Computed values

Crystal  Symmetry  System  expt.  Theory  Remark  Result
AcN4VZn2  I-42m  +2% [001] uniaxial strain, lateral dimensions fixed  -  r2SCAN+rVV10+SOC  -  theoretical bandgap 1.41 eV
KInO2  R-3m  -  -  GW (G₀W₀@r2SCAN)  -  theoretical bandgap 3.99 eV
Nb3Ru4Cu  I4/mmm  -2.4% biaxial strain in the (001) plane  -  SevenNet-l3i5 (machine-learned potential)  -  mean atomic volume 15.3 Å³ per atom
Ge2IrPt  Pmc21  -  -  GGA-PBEsol  without LO-TO splitting  top zone-centre optical mode 269 1/cm
Al4GaN5  R3m  -  -  r²SCAN  -  harmonic mean of the directional hole effective masses 0.698 mₑ
Al5NiRh4  P4/m  -  -  HSE12s+SOC  -  theoretical bandgap 0.00 eV
TiWS2Te2  P-6m2  -2% uniaxial strain along [11-20]  -  optB88-vdW  -  highest spin moment of any atom 0.116 μ_B
defect chalcopyrite Al2Se4Zn  -  -  volume = 23.58 Å³/atom (diffraction)  MS1  -  mean atomic volume 24.6 Å³ per atom